DFT results

intermetallic MgCuAl₂, (001) film, about 14 Å thick, with Cd for the outermost Al / GGA-PBE / E_vac − EF: 4.02 eV
intermetallic AuAg (Pmmn), (010) surface, 12.1 Å film / rSCAN / E_vac − EF: 4.67 eV
Mn3Pd2Au (Cmmm), (010) surface, 12.0 Å film / GGA-PBEsol / E_vac − EF: 4.43 eV
Hf₅CN₄ (I4/m), (110) surface, 10.2 Å film / vdW-DF-cx / E_vac − EF: 2.36 eV
Ga3As2Sb (Imm2), (010) surface, 6.2 Å film / GGA-PBEsol / E_vac − EF: 4.71 eV
intermetallic AuSn₄, (001) film, about 10 Å thick, with Sb for the outermost Sn / GGA-PBE / E_vac − EF: 4.22 eV
Ti2CSi (Pmn21), (100) surface, 4.5 Å film / GGA-PBE / E_vac − EF: 3.87 eV
L11 CuNi (R3̄m), (112̄0) surface, 8.7 Å film / GGA-PBEsol / E_vac − EF: 4.60 eV
W₃GeSi₅ (Fmm2), (100) surface, 9.1 Å film / GGA-PBEsol / E_vac − EF: 4.45 eV
Y₂C₂IBr (Cm), sheet, 1 layer / DFT-LDA (remark: doubtful) / E_vac − EF: 4.83 eV
iridium cobalt cadmium silicide IrCoCdSi (P4mm), (110) surface, 8.0 Å film / DFT-LDA / E_vac − EF: 5.04 eV
Ba2CuO3 (Immm), (001) surface, 19.5 Å film / GGA-PBEsol / E_vac − EF: 1.70 eV
Al₂CS (R3̄m), (112̄0) surface, 4.8 Å film / GGA-PBE / E_vac − EF: 4.05 eV
PdNiSi2, (010) film, about 11 Å thick (on the ordered crystal's own axes) / GGA-PBE / E_vac − EF: 4.59 eV
AlB₂P₂As (Imm2), (010) surface, 5.2 Å film / GGA-PBEsol / E_vac − EF: 5.21 eV
ordered W₀.₅Mo₀.₅Te₂, sheet / GGA-PBE / E_vac − EF: 4.46 eV
HfWO4 (Pmn21), (100) surface, 7.6 Å film / r²SCAN / E_vac − EF: 2.76 eV
palladium (Pd), (111) surface, 13.7 Å film / MS2 / E_vac − EF: 5.27 eV; vs expt.: work function = 5.67 eV ((111) face, from a review of measurements)
rock-salt SnSe (Fm-3m), (110) surface, 6.4 Å film / GGA-PBE / E_vac − EF: 3.89 eV; vs expt.: SnSe (Pnma): work function = 3.9 eV
intermetallic MnCoSn (P6₃/mmc), (112̄0) surface, 4.3 Å film / GGA-PBEsol / E_vac − EF: 4.64 eV
intermetallic Th₂Al, (101) film, about 9 Å thick, with In for the outermost Al / r²SCAN / E_vac − EF: 3.28 eV
copper tin oxide CuSnO₂ (P4mm), sheet, 4 layers / LDA+U (remark: doubtful) / E_vac − EF: 5.56 eV
CSi3 (P3m1), (11-20) surface, 10.1 Å film / GGA-PBEsol / E_vac − EF: 4.67 eV
bismuth indium selenide BiInSe₃, neutral vacancy on the In sublattice (V_In) in a sheet, 20-atom cell / PBE+D3(BJ) / E_vac − EF: 6.05 eV